Simulation summary

When intermetallic InAl2 (Cmcm) is calculated with PET-MAD-S 1.6 (machine-learned potential) (remark: without LO-TO splitting), the highest phonon wavenumber at q = 0 (without LO–TO splitting) is 280 cm^-1.
We ran optB88-vdW on hafnium molybdenum nitride (HfMoN2) (P-6m2) and found that its electronic DOS in a window of about ±0.2 eV centered on the Fermi energy is 0.648 states/eV per atom and its mean Fermi speed is 2.830 10⁵ m/s.
We ran PBE+U on potassium manganese vanadium oxide (KMnV2O7) (P2/c) and found that its atomic volume is 13 Å³ per atom.
We ran PET-MAD-S 1.6 (machine-learned potential) on intermetallic Lu2ScTl9 (P-3m1) and found that its formation enthalpy is -0.2 eV/atom.
We ran PBEsol on ordered Cd0.5Zn2.5P2 (P-42m) (remark: doubtful) and found that its electronic DOS in a window of about ±0.2 eV centered on the Fermi energy is 0.123 states/eV per atom.
As measured, MnFe4B2P (alloy, tetragonal Cr5B3 type, I4/mcm) has a saturation moment per atom of 0.9387 μB (5 K, SQUID magnetometry). We ran LDA on MnFe4B2P (I4/mcm) and found that its net magnetization is 0.8 μB/atom.
We ran WC on Ni2PCl (P-4m2) ((001) plane strained biaxially by +3%) and found that its frequency of the lowest Γ-point optical mode (negative values denote imaginary frequencies) is 105.8 cm^-1.
We ran PBE on Hf2GeSiO8 (I-4) (remark: doubtful) and found that its direction-averaged hole mass mh (harmonic mean) is 1.469 m_e.